Calculated properties

crystal, space group, theory, result, experiment
Ba2TiVS6, #164, r2SCAN, mass density 4.15 g/cc; decomposition energy (negative if stable) 28 meV per atom; cohesion energy 4.90 eV per atom, -
MgTi5N6, #12, r2SCAN, r²SCAN adsorption energy of O -0.50 eV, -
GdNiO2, #11, r2SCAN, E_f -2.4 eV per atom, -
CrVW2O8, #12, r2SCAN+U, volume 11 A^3/atom, -
CuMnVO4, Cmcm, r2SCAN+U, volume 12 A^3/atom, "volume = 11.67 Å³/atom (293 K, diffraction)"
hexagonal NbB2, -, r2SCAN, net magnetic moment μ 0.0 μ_B/atom, -
ZnIn2SnSb4, #121, "the study of doping limits (r2SCAN+rVV10, against HSE06's band edges)", n-type pinning energy below the CBM -0.02 eV; p-type pinning level E_pin − E_VBM -0.12 eV, -
TaRu5(11-20) surface, #189, LDA, γ_surf 3.1 J/m^2, -
Ba3RuO7, #127, r2SCAN, mass density 6.04 g/cc; decomposition energy (negative if stable) 136 meV per atom; cohesion energy 4.95 eV per atom, -
TaWB, #69, r2SCAN, volume 13 A^3/atom, -
CdZn7Te8O32, #5, r2SCANh, calculated energy gap including spin-orbit interaction 2.51 eV; mass density 6.46 g/cc; decomposition energy (negative if stable) 13 meV per atom, -
PbYF5, #15, HSE06, calculated bandgap energy 6.6 eV, -